DFT results

- cubic MnKRbF6 (F-43m): r²SCAN+U cell volume per atom 18 Å^3/atom
- LuY(BO3)2 (R-3): DFT-PBE cell volume per atom 12 Å^3/atom
- orthorhombic ReZrP (Pnma): DFT-PBE cell volume per atom 16 Å^3/atom
- cubic Ir3Fe5 (Im-3m): DFT-PBE cell volume per atom 13 Å^3/atom
- monoclinic Cr2Sr3O8 (C2): r²SCAN+U cell volume per atom 14 Å^3/atom; vs observed: Cr2Sr3O8 (R-3m): volume 13.89 Å³/atom (diffraction)
- Ca2PdGe (Cmcm): DFT-r2SCAN cell volume per atom 23 Å^3/atom
- W2HBr5 (Amm2): r²SCAN+U+rVV10 cell volume per atom 28 Å^3/atom
- joséite-B (Bi4Te2S): r²SCAN+D4 cell volume per atom 33 Å^3/atom
- rhombohedral magnesium ferrite (R3m): DFT-PBE cell volume per atom 11 Å^3/atom; vs observed: MgFe2O4 (P4122): volume 9.98 Å³/atom (diffraction)
- trigonal Pt3La2KAs3 (P3m1): DFT-r2SCAN cell volume per atom 24 Å^3/atom
- monoclinic NbTiO4 (C2/m): r²SCAN+D4 cell volume per atom 11 Å^3/atom
- K2NiF4-type FeK2F4: r²SCAN+U cell volume per atom 16 Å^3/atom